ThOHCl in R-3m was studied in r2SCAN+D4 (remark: without LO-TO splitting), where its maximum zone-center phonon frequency (no LO-TO splitting) equals 1322 cm⁻¹. titanium arsenide (TiAs) in No. 187 ((0001) in-plane biaxial strain of -1%) was studied in DFT (LDA) (remark: without LO-TO splitting), where its maximum zone-center phonon frequency (no LO-TO splitting) equals 296 cm⁻¹. rock-salt GaN in Fm-3m (+3% biaxial strain in the (110) plane) was studied in GFN1-xTB (tight binding) (remark: without LO-TO splitting), where its maximum zone-center phonon frequency (no LO-TO splitting) equals 93 cm⁻¹. Measurements on unstrained GaN (F-43m) find a highest zone-centre phonon of 552 cm⁻¹. CuIn5 in No. 123 (with the lattice vectors of AuIn5) was studied in DFT (PBEsol) (remark: without LO-TO splitting), where its maximum zone-center phonon frequency (no LO-TO splitting) equals 112 cm⁻¹. NaGeAs in No. 160 was studied in SevenNet-l3i5+D3(BJ) (machine-learned potential) (remark: without LO-TO splitting), where its maximum zone-center phonon frequency (no LO-TO splitting) equals 214 cm⁻¹. Within DFT (r2SCAN), ordered CdSe0.6Te0.4 in No. 44 ((010) in-plane biaxial strain of +1.6%) (remark: without LO-TO splitting) is found to have a maximum zone-center phonon frequency (no LO-TO splitting) of 185 cm⁻¹. Within MACE-MPA-0 (machine-learned potential), Hf3CO2 in Immm (remark: without LO-TO splitting) is found to have a maximum zone-center phonon frequency (no LO-TO splitting) of 544 cm⁻¹. Within DFT (r2SCAN), Li2ScBiTe4 in No. 10 (remark: without LO-TO splitting) is found to have a maximum zone-center phonon frequency (no LO-TO splitting) of 232 cm⁻¹. Within DFT (PBEsol), Bi2Se3 in P-421c (remark: without LO-TO splitting) is found to have a maximum zone-center phonon frequency (no LO-TO splitting) of 188 cm⁻¹. When Bi2Se3 (R-3m) is measured, the highest zone-centre phonon is 174.5 cm⁻¹ (single crystal, Raman scattering). α-nitrogen (N) (at a pressure of 3 GPa) was studied in rev-vdW-DF2 (remark: without LO-TO splitting), where its maximum zone-center phonon frequency (no LO-TO splitting) equals 2339 cm⁻¹. Experimentally, N2 (Pa-3) at ambient pressure has a highest zone-centre phonon of 2328 cm⁻¹ (Raman). Mg7In in No. 225 was studied in SOGGA (remark: without LO-TO splitting), where its maximum zone-center phonon frequency (no LO-TO splitting) equals 263 cm⁻¹. Within PET-OMAD-S+D3(BJ) (machine-learned potential), HgZn3STe3 in No. 160 (remark: without LO-TO splitting) is found to have a maximum zone-center phonon frequency (no LO-TO splitting) of 315 cm⁻¹. Within BEEF-vdW, SnGeSeTe in No. 160 (remark: without LO-TO splitting) is found to have a maximum zone-center phonon frequency (no LO-TO splitting) of 171 cm⁻¹. Within DFT (r2SCAN), LuScIn4S8 in No. 12 (remark: without LO-TO splitting) is found to have a maximum zone-center phonon frequency (no LO-TO splitting) of 298 cm⁻¹. Within r2SCAN+rVV10, TiWS2Te2 in P-6m2 (remark: without LO-TO splitting) is found to have a maximum zone-center phonon frequency (no LO-TO splitting) of 366 cm⁻¹. Within SevenNet-0 (machine-learned potential), H4NF in No. 215 ([110], [001] shear strain component = +3%) (remark: without LO-TO splitting) is found to have a maximum zone-center phonon frequency (no LO-TO splitting) of 3090 cm⁻¹. In experiments on unstrained H4NF (P63mc), the highest zone-centre phonon is 2876 cm⁻¹ (powder, Raman spectroscopy).